First-principles data

When Sb$_{2}$OS$_{2}$ [Cmc2$_{1}$, #36] is calculated with DFT (PBEsol), the E$_{onset}$ (α = 10 μm⁻¹) is 1.608 eV, the reflectance R at λ = 589 nm is 47.03 %, the refractive index at 589 nm is 4.612, the Im(ñ) at 589 nm is 1.826, the refractive index at 193 nm is 1.302 and the Im(ñ) at 193 nm is 1.816. As measured, Sb2OS2 (kermesite, P-1) has a refractive index of 2.75 (at 589 nm, anisotropic crystal).

When a K substitutional on Na in NaHf$_{2}$N$_{3}$ [P-3m1, #164] (sublattice concentration 1/4) is calculated with DFT (PBEsol), the calculated largest gap near E$_{F}$ is 1.774 eV and the calculated ε(lowest unoccupied) − ε(highest occupied) is 1.774 eV.

We ran DFT (PBEsol) on a Sn substitutional on Nb in TiNbCo$_{6}$ [P-6m2, #187] (sublattice concentration 1/6) and found that its ΔE$_{sub}$ is 1.54 eV.

We ran r2SCAN meta-GGA on the (100) surface of Cs2AgAuCl6 [I4/mmm] (3.6 Å film) and found that its electron affinity (EA) is 4.97 eV.

We ran MS1 on the (100) surface of CaCo2Sn2 [I4/mmm] (8.3 Å film) (remark: doubtful: it includes the strain energy of another functional's geometry) and found that its surface energy per unit area is 0.63 J/m2.

We ran HSE12s on Ba$_{2}$Ag$_{3}$HgGa$_{6}$ [P-6m2, #187] and found that its electronic DOS in a window of about ±0.4 eV centered on the Fermi energy is 0.329 states/eV per atom.

When a Se substitutional on S in AgCNS [Pnnm, #58] (12.5% Se-doped) is calculated with PBEsol+D3(BJ), the calculated largest gap near E$_{F}$ is 2.042 eV and the calculated ε(lowest unoccupied) − ε(highest occupied) is 2.042 eV. In the lab, AgCNS (C2/c) shows a band gap of 3.4 eV (powder, nanostructure, diffuse reflectance).

We ran mTASK on the (010) surface of WPt2 [Immm] (7.9 Å film) and found that its calculated band gap is 0.00 eV.

When the (10-10) surface of TiPdAl [P63/mmc] (15.4 Å film) is calculated with MACE-MPA-0 (machine-learned potential), the surface energy per unit area is 1.76 J/m2.

When Ge$_{2}$SnF$_{8}$ [C2/m, #12] is calculated with r2SCAN+rVV10, the harmonic average of the effective mass of holes over crystal directions is 1.941 m_e.

When In2B25P27 [I-4m2] (middle pair) is calculated with SevenNet-0 (machine-learned potential), the pair interaction energy E$_{int}$ (negative values indicate attraction) is -0.166 eV.

We ran r2SCAN+SOC on Sc6IrSb2 [P-62m] and found that its electronic DOS in a window of about ±0.2 eV centered on the Fermi energy is 1.103 states/eV per atom.

We ran MACE-MPA-0 (machine-learned potential) on Zr$_{4}$Mn [I4/m, #87] and found that its elastic stiffness constant C$_{44}$ is 17.38 GPa, its Voigt-Reuss-Hill Poisson ratio ν$_{VRH}$ is 0.384, its polycrystalline longitudinal sound velocity is 4.283 km/s, its isotropic aggregate V$_{S}$ is 1.860 km/s and its Debye temperature Θ$_{D}$ from the average sound velocity is 228.7 K.

When Mo$_{2}$RuNi [I4/mmm, #139] is calculated with DFT-LDA, the electronic DOS in a window of about ±0.2 eV centered on the Fermi energy is 0.556 states/eV per atom and the average v$_{F}$ is 6.070 10⁵ m/s.

We ran HSE06 hybrid DFT on the neutral Ga vacancy (site 1 of 3) in Ga$_{3}$AlN$_{3}$P [Pm, #6] (32-atom cell, μ$_{i}$ = μ$_{i}$(pure element)) (remark: doubtful: it includes the strain energy of another functional's geometry) and found that its formation enthalpy is 4.69 eV.

When the (010) surface of CoCu3 [C2/m] (3.7 Å film) is calculated with HSE06 hybrid DFT (remark: doubtful: it includes the strain energy of another functional's geometry), the surface energy per unit area is 1.51 J/m2.